{"formula": "Cs2LiPb3I9", "sg": "P-3m1", "xc": "PBE", "calculated smallest direct gap [eV]": 1.518}
{"formula": "Mg2CdZnO4 (magnesium cadmium zinc oxide)", "sg": "Pm", "case": "-1% biaxial strain in the (001) plane", "xc": "PBEsol", "calculated smallest direct gap [eV]": 1.165}
{"formula": "Pb3Hf2TiO9 (lead hafnium titanium oxide)", "sg": "Pm", "xc": "HSE06", "calculated smallest direct gap [eV]": 4.044}
{"formula": "wurtzite MgO", "xc": "PBEsol", "calculated smallest direct gap [eV]": 3.383, "expt.": "MgO (magnesia, Fm-3m): band gap 7.8 eV"}
{"formula": "YGaAl2N4 (yttrium gallium aluminum nitride)", "sg": "P3m1", "xc": "WC", "calculated smallest direct gap [eV]": 2.242}
{"formula": "Cu2InGaO4 (copper indium gallium oxide)", "sg": "P-3m1", "xc": "HSE06", "calculated smallest direct gap [eV]": 3.070}
{"formula": "chalcopyrite AgGaSe2", "case": "-1.2% biaxial strain in the (001) plane", "xc": "HSE06@PBE", "calculated smallest direct gap [eV]": 1.294, "expt.": "unstrained AgGaSe2 (I-42d): band gap 1.83 eV"}
{"formula": "ordered PbS0.5Se0.5", "case": "2D form", "xc": "rSCAN", "calculated smallest direct gap [eV]": 1.631}
{"formula": "YTaO4 (yttrium tantalum oxide)", "sg": "P-4m2", "case": "at 4.5 GPa", "xc": "HSE06@PBE", "calculated smallest direct gap [eV]": 4.822, "expt.": "YTaO4 (C2/c) at ambient pressure: band gap 5.0 eV (transmittance)"}
{"formula": "ScInAlN3", "sg": "P3m1", "case": "-0.5% biaxial strain in the (0001) plane", "xc": "MS2", "calculated smallest direct gap [eV]": 2.599}
{"formula": "14H-SiC", "sg": "P3m1", "case": "at 2.5 GPa", "xc": "PBE0@PBE", "calculated smallest direct gap [eV]": 4.621, "expt.": "SiC (3C, F-43m) at ambient pressure: smallest direct gap 6.0 eV (298 K)"}
{"formula": "CdZnSeTe", "sg": "R3m", "xc": "PBE0@PBE", "calculated smallest direct gap [eV]": 2.253}